Formula, Space group, System, Theory, Remark, Result, measured
2H-SiC, P6_3mc, "P_C defect, site fraction 1/24", DFT (PBEsol), -, calculated largest Eg near the Fermi energy 1.901 eV; calculated HOMO-LUMO energy gap ΔEHL 0.000 eV, "undoped SiC (2H, P63mc): band gap = 3.3 eV (indirect)"
ordered Mg0.5Zn0.5O, Pmc2_1, "V_Mg^{0} defect, 32-atom supercell", HSEsol, -, calculated largest Eg near the Fermi energy 2.743 eV; calculated HOMO-LUMO energy gap ΔEHL 0.455 eV; net μ_spin per cell 2 μB; largest on-site spin moment 0.494 μB, Mg0.5Zn0.5O (alloy): band gap = 4.5 eV (film)
Cd2GaTaP4, Pmm2, -, HSE03, -, calculated largest Eg near the Fermi energy 0.551 eV; calculated HOMO-LUMO energy gap ΔEHL 0.551 eV, -
defect chalcopyrite CdAl2Te4, I-4, "Hg substituting for Cd, 1 in 5", r2SCAN meta-GGA, -, calculated largest Eg near the Fermi energy 1.893 eV; calculated HOMO-LUMO energy gap ΔEHL 1.893 eV, -
cubic La2O3, Ia-3, "Y_La defect (site 2 of 2), site fraction 1/16", r2SCAN meta-GGA, -, calculated largest Eg near the Fermi energy 3.818 eV; calculated HOMO-LUMO energy gap ΔEHL 3.818 eV, "La2O3 (C-form, Ia-3): optical gap = 5.6 eV (film, onset of strong absorption, UV absorption edge)"
osmium ruthenium arsenide OsRuAs4, P2/m, "V_As^{0} defect (next to 1 As, 1 Os and 2 Ru), 24-atom supercell", DFT (PBE), -, calculated largest Eg near the Fermi energy 0.250 eV; calculated HOMO-LUMO energy gap ΔEHL 0.000 eV, -
BC8 C, -, -, GFN1-xTB (tight binding), -, calculated largest Eg near the Fermi energy 2.821 eV; calculated HOMO-LUMO energy gap ΔEHL 2.821 eV, "C (diamond, Fd-3m): band gap = 5.3 eV (300 K)"
willemite-II Si3N4, -, "Ga_Si defect, site fraction 1/12", HSE06 hybrid DFT, "doubtful: the run may have ended in a false, metastable or unconverged electronic or spin state", calculated largest Eg near the Fermi energy 5.143 eV; calculated HOMO-LUMO energy gap ΔEHL 0.000 eV; net μ_spin per cell 0.236 μB; largest on-site spin moment 0.020 μB, undoped Si3N4 (amorphous): band gap = 5.0 eV (298 K)
magnesium zirconium nitride Mg4ZrN4, P-43m, "Cu_Mg defect (site 2 of 2), site fraction 1/16", B3LYP, -, calculated largest Eg near the Fermi energy 3.427 eV; calculated HOMO-LUMO energy gap ΔEHL 0.000 eV, -
Al2PAs, R3m, "neutral Al vacancy (next to 1 As and 3 P), 28-atom cell", HSE06+D3(BJ), -, calculated largest Eg near the Fermi energy 1.180 eV; calculated HOMO-LUMO energy gap ΔEHL 0.677 eV; net μ_spin per cell 3 μB; largest on-site spin moment 0.307 μB, -
tin silicide SnSi11, Cm, "As_Si defect (site 3 of 11), site fraction 1/33", GFN1-xTB (tight binding), -, calculated largest Eg near the Fermi energy 0.507 eV; calculated HOMO-LUMO energy gap ΔEHL 0.000 eV, -
MgGeSSe, R3m, "V_Ge^{0} defect, 28-atom supercell", DFT (PBE), -, calculated largest Eg near the Fermi energy 1.288 eV; calculated HOMO-LUMO energy gap ΔEHL 0.000 eV, -
KLaTe2, R-3m, -, HSE06 hybrid DFT, -, calculated largest Eg near the Fermi energy 2.500 eV; calculated HOMO-LUMO energy gap ΔEHL 2.500 eV, -
ordered Hf0.6Zr0.4S0.6Se1.4, P3m1, "V_Se^{0} defect (site 2 of 7), 45-atom supercell", r2SCAN+D3(BJ), -, calculated largest Eg near the Fermi energy 0.345 eV; calculated HOMO-LUMO energy gap ΔEHL 0.000 eV, -
Pb2SSe, R-3m, -, HSEsol, -, calculated largest Eg near the Fermi energy 0.853 eV; calculated HOMO-LUMO energy gap ΔEHL 0.853 eV, "PbS0.5Se0.5 (alloy, Fm-3m): band gap = 0.33 eV (300 K)"
SnGeSiN4, Pm, "Sn_Ge^{0} defect (site 1 of 2), 28-atom supercell", HSE06@PBE, -, calculated largest Eg near the Fermi energy 2.709 eV; calculated HOMO-LUMO energy gap ΔEHL 2.709 eV, -